{"formula": "AlIn6Sb7", "sg": "R3m", "case": "+2% uniaxial deformation along [0001]", "xc": "PET-OMAD-S (machine-learned potential)", "volume per atom [A^3/atom]": 34.1}
{"formula": "Ni", "sg": "Pm-3n", "xc": "PBEsol+SOC", "total magnetic moment per atom [μB/atom]": 0.58, "lab value": "Ni (Fm-3m): saturation moment per atom = 0.606 μB (extrapolated to 0 K)"}
{"formula": "As2PbSn", "sg": "R3m", "xc": "rVV10", "density of states within about 0.2 eV of the Fermi energy [states/eV per atom]": 0.552, "mean Fermi velocity ⟨vF⟩ [10⁵ m/s]": 6.756, "elastic stiffness constant C11 [GPa]": 63.26, "elastic stiffness constant C12 [GPa]": 21.23, "elastic stiffness constant C13 [GPa]": 23.37, "elastic stiffness constant C33 [GPa]": 73.14}
{"formula": "O2PbZn", "sg": "P4mm", "xc": "rev-vdW-DF2", "volume per atom [A^3/atom]": 17.7}
{"formula": "Ge2Hg2SSe", "sg": "Fmm2", "xc": "DFT (PBEsol)", "theoretical VBM–CBM gap [eV]": 0.00}
{"formula": "PbSb2O6", "sg": "P-31m", "case": "at 7.5 GPa", "xc": "DFT-LDA", "theoretical VBM–CBM gap [eV]": 1.74, "lab value": "PbSb2O6 (P-31m): optical gap = 3.54 eV (taking the edge as indirect, at an unstated temperature, by diffuse reflectance, on a powder)"}
{"formula": "N2Na2Si", "sg": "C2/m", "case": "using the Na2CN2 cell parameters", "xc": "r2SCAN meta-GGA", "average electron effective mass [mₑ]": 0.32}
{"formula": "Cd4SSb2", "sg": "I4/mmm", "xc": "DFT-LDA", "density of states within about 0.2 eV of the Fermi energy [states/eV per atom]": 0.399}
{"formula": "AgCuGa2Se4", "sg": "Aem2", "xc": "DFT (PBEsol)", "density of states within about 0.4 eV of the Fermi energy [states/eV per atom]": 0.059, "relative energy E_rel (reference: I-4 ordering) [meV/atom]": 34.99}
{"formula": "Co2Cu2GaSb", "sg": "P-6m2", "xc": "PBEsol+DMFT", "theoretical VBM–CBM gap [eV]": 0.00}
{"formula": "bcc Fe", "sg": "Im-3m", "case": "-2.4% [111] uniaxial strain, lateral dimensions fixed", "xc": "MVS", "density of states within about 0.2 eV of the Fermi energy [states/eV per atom]": 0.607, "mean Fermi velocity ⟨vF⟩ [10⁵ m/s]": 5.057, "spin polarisation in the vicinity of the Fermi level [%]": -62.61, "largest atomic spin magnetic moment [μ_B]": 2.641, "lab value": "unstrained Fe (Im-3m): ordered moment = 2.18 μB (for Fe, spin moment, 3d plus 4s, neutron diffraction)"}
{"formula": "LiO4Re", "sg": "I4_1cd", "xc": "DFT (PBEsol)", "remark": "doubtful: two programs disagree under PBEsol", "average electron effective mass [mₑ]": 5.39}
{"formula": "CH7N7O4", "sg": "Pc", "case": "4.5 GPa", "xc": "r2SCAN+D3(BJ)", "volume per atom [A^3/atom]": 7.7, "lab value": "CH7N7O4 (Pc) at ambient pressure: volume = 9.59 Å³/atom (293 K, diffraction)"}
{"formula": "CdI3", "sg": "C2", "case": "ε_biax = +2.4% in the (100) plane", "xc": "mBEEF", "theoretical direct band gap [eV]": 2.469}
{"formula": "Co2Ge2Nb", "sg": "P4/mbm", "xc": "MS1", "remark": "doubtful: it includes the strain energy of another functional's geometry", "formation energy per atom [eV atom⁻¹]": -0.20}
{"formula": "F6PtRu", "sg": "P312", "xc": "r2SCAN meta-GGA", "density [g cm⁻³]": 7.129, "⟨dNN⟩ [Å]": 2.007, "unit-cell parameter a [Å]": 4.868, "c lattice constant [Å]": 4.655, "Pt-site bond length averaged over the 6 nearest neighbours [Å]": 2.045}
{"formula": "MgPb2S5Sn2", "sg": "R-3m", "xc": "r2SCAN meta-GGA", "volume per atom [A^3/atom]": 24.1}
{"formula": "CoGaGe", "sg": "P4/nmm", "case": "ε_biax = -1.2% in the (001) plane", "xc": "rSCAN", "total magnetic moment per atom [μB/atom]": 0.19}
{"formula": "AsGaN4Sb4", "sg": "I-4m2", "xc": "rev-vdW-DF2", "remark": "doubtful", "density of states within about 0.2 eV of the Fermi energy [states/eV per atom]": 0.369}
{"formula": "Mn3O6W", "sg": "R-3", "case": "-1.5% uniaxial deformation along [11-20]", "xc": "rSCAN", "remark": "not the ground state", "total magnetic moment per atom [μB/atom]": 1.50}
{"formula": "F6NiPt", "sg": "R-3", "xc": "HSE06 hybrid DFT", "theoretical VBM–CBM gap [eV]": 4.44}
{"formula": "monoclinic Al2O4Sr", "xc": "r2SCAN meta-GGA", "unit-cell parameter a [Å]": 5.168, "lattice parameter b [Å]": 8.814, "c lattice constant [Å]": 8.452, "density [g cm⁻³]": 3.554, "⟨dNN⟩ [Å]": 1.861, "lattice angle β of the conventional cell [deg]": 93.47, "lab value": "a = 8.447, b = 8.816, c = 5.163 Å (diffraction, on the paper's own axes)"}
{"formula": "Al4RhScSn", "sg": "P4/mmm", "case": "using the ScRhGaAl4 cell parameters", "xc": "r2SCAN meta-GGA", "theoretical VBM–CBM gap [eV]": 0.00}
{"formula": "RuTa5", "sg": "Cmmm", "case": "[010]–[100] shear strain: +3%", "xc": "r2SCAN meta-GGA", "density of states within about 0.2 eV of the Fermi energy [states/eV per atom]": 0.726, "total energy per atom referenced to zero strain [meV/atom]": 2.945, "τ [GPa]": 1.982}
{"formula": "WMoAs2Br2", "sg": "P3m1", "case": "-1% biaxial strain in the (0001) plane", "xc": "r2SCAN+D3(BJ)", "average electron effective mass [mₑ]": 0.47}
{"formula": "Cu8In3Sn", "sg": "R3m", "xc": "DFT (PBEsol)", "formation energy per atom [eV atom⁻¹]": -0.02}
{"formula": "TaMoMn", "sg": "Imma", "xc": "DFT (PBEsol)", "density [g cm⁻³]": 12.43, "⟨dNN⟩ [Å]": 2.632, "unit-cell parameter a [Å]": 5.032, "lattice parameter b [Å]": 5.036, "c lattice constant [Å]": 6.999, "Mo-site bond length averaged over the 6 nearest neighbours [Å]": 2.502}
{"formula": "orthorhombic-I O2Zr", "sg": "Pbca", "case": "ε_biax = +1.6% in the (001) plane", "xc": "rigid-ion Morse (force field)", "volume per atom [A^3/atom]": 11.6, "lab value": "unstrained O2Zr (P21/c): volume = 11.88 Å³/atom (diffraction)"}
{"formula": "Br6CdSn", "sg": "R-3", "xc": "mBEEF", "remark": "doubtful: it includes the strain energy of another functional's geometry", "formation energy per atom [eV atom⁻¹]": -0.82}
{"formula": "2H delafossite AgAlO2", "xc": "MACE-MPA-0 (machine-learned potential)", "volume per atom [A^3/atom]": 11.5, "lab value": "volume = 11.09 Å³/atom (diffraction)"}
{"formula": "CoMgNi3O8", "sg": "R-3m", "xc": "vdW-DF-cx", "density of states within about 0.4 eV of the Fermi energy [states/eV per atom]": 0.697}
{"formula": "Ti3IrPdIn3", "sg": "P-6", "xc": "SevenNet-l3i5 (machine-learned potential)", "formation energy per atom [eV atom⁻¹]": -0.47}